Calculated properties

- LaN3O6 [R3m]: PBEsol calculated E_gap 2.17 eV
- Ag5PS4Cl2 [Amm2], -1.6% biaxial strain in the (010) plane: HSE06@PBE calculated E_gap 2.52 eV; vs lab value: unstrained Ag5PS4Cl2 (Amm2): band gap = 2.71 eV (powder, UV-vis-NIR diffuse reflectance)
- MgTiTa2O8 [P2]: PBEsol calculated E_gap 2.81 eV
- 1T-HfSe2 [P-3m1], -0.5% biaxial strain in the (0001) plane: PBE+D3(BJ) calculated E_gap 0.21 eV; vs lab value: unstrained HfSe2 (P-3m1): band gap = 1.1 eV
- ScAlN2 [P3m1]: LDA calculated E_gap 2.83 eV
- Al3InAs4 [P-43m]: GW (G0W0 from PBE) calculated E_gap 1.87 eV
- α-GeTe [R3m]: HSE06 calculated E_gap 0.62 eV; vs lab value: optical gap = 0.5 eV
- W2Mo2Se7Te [Pm]: LDA calculated E_gap 0.66 eV
- BaSrZr2O6 [Fm-3m]: GLLB-SC calculated E_gap 6.39 eV
- GaBO3 [R-3c], on the lattice of AlBO3: GW (G0W0 from PBE) calculated E_gap 7.63 eV
- GeZrTi2O8 [Cmm2], on the lattice of HfZrTi2O8: PBEsol calculated E_gap 1.44 eV
- HfTiO4 (hafnium titanate) [P21], -1% uniaxial strain along [100]: PBEsol calculated E_gap 2.47 eV; vs lab value: HfTiO4 (orthorhombic, Pbcn): optical gap = 3.42 eV (nanostructure, nanocrystalline sputtered film, allowed indirect transition, optical transmission)
- SnZn4O5 [Imm2]: PBE calculated E_gap 0.17 eV
- B2SbAs [R3m]: r2SCAN calculated E_gap 0.80 eV
- WMo5 [P2/m]: rSCAN calculated E_gap 0.00 eV
- Al2PSb [P-4m2]: HSE03 calculated E_gap 1.08 eV
- TaW2Mo2 [Fmm2], +1.5% shear strain between [001] and [100]: PBE calculated E_gap 0.00 eV
- KLaHf2O6 [Amm2], at 8 GPa: PBEsol calculated E_gap 3.50 eV
- CdHgBr4, sheet, on the lattice of CdHgCl4: HSE06 calculated E_gap 3.27 eV
- Ba2ZrNbO6 [Fm-3m]: r2SCAN calculated E_gap 0.00 eV
- YInF6 [P4/mmm], -0.75% biaxial strain in the (110) plane: PBEsol calculated E_gap 4.43 eV
- HfSn3Se6S2, nanosheet, -1.5% biaxial strain in its plane: r2SCAN calculated E_gap 0.60 eV
- Ga2PAs [P3m1], +1.6% uniaxial strain along [0001], other dimensions held: HSE06@PBE calculated E_gap 1.61 eV; vs lab value: unstrained Ga2PAs (alloy, F-43m): band gap = 2.0 eV (300 K)
- ZnSnPAs [Pmm2], +0.5% uniaxial strain along [010]: rev-vdW-DF2 calculated E_gap 0.00 eV